DFT results

compound, symmetry, system, experimental value, theory, remark, result
ordered Cd0.6Zn0.4Se0.6Te0.4, R3m, 4 GPa, -, hybrid DFT (HSE06), -, electronic DOS in a window of about ±0.2 eV centered on the Fermi energy 0.126 states/eV per atom
SnSeO5, C2/c, at 1.5 GPa, -, DFT (r2SCAN), -, a-axis length 6.914 Å; lattice parameter b 8.700 Å; c 7.138 Å; volumetric mass density 4.699 g/cc; avg. NN distance rNN 1.731 Å; d_min(Sn–first shell) 1.929 Å
Sc-Ni compound ScNi2, Fd-3m, 2.5 GPa, -, PET-MAD-S 1.6 (machine-learned potential), without LO-TO splitting, top zone-centre optical mode 343 cm^-1
SnCl2F, I4/mmm, -, -, MVS, -, computed direct band gap 2.722 eV
Mn3STe2, Imm2, -, -, hybrid DFT (HSE06), not the ground state, computed band gap Eg 1.44 eV
C5H5Br2N, Pca21, 3 GPa, "C5H5Br2N (Pca21): a = 14.256, b = 4.606, c = 10.758 Å (293 K, diffraction, on the paper's own axes)", r2SCAN+D3(BJ), -, a-axis length 14.12 Å; lattice parameter b 4.001 Å; c 10.40 Å; volumetric mass density 2.700 g/cc; avg. NN distance rNN 1.230 Å; d_min(N–first shell) 1.058 Å
YAuO2, P63/mmc, +1% biaxial strain in the (0001) plane, -, DFT (LDA), -, mean high-frequency relative permittivity 5.622; orientationally averaged refractive index in the long-wavelength limit 2.371; birefringence (ne − no) -0.119
CsNaVF2Br4, I-4m2, -, -, DFT (r2SCAN), -, directionally averaged hole effective mass (harmonic mean) 3.745 mₑ; max. atomic spin moment ms 0.984 μ_B
Co-Ni-Cu compound CoNi3Cu4, P-4m2, -, -, DFT (LDA), -, magnetic moment per atom 0.32 μB per atom
Mg2LaNbO6, C2/m, -, -, evGW@r2SCAN, -, computed direct band gap 5.371 eV
ZrPtGe2, P4/nmm, -, -, MACE-MPA-0 (machine-learned potential), -, frequency of the lowest Γ-point optical mode (negative values denote imaginary frequencies) 54.97 cm^-1
CaMgAg2Al2, P-3m1, -, -, TM, doubtful: it includes the strain energy of another functional's geometry, formation energy from the elements -0.14 eV atom⁻¹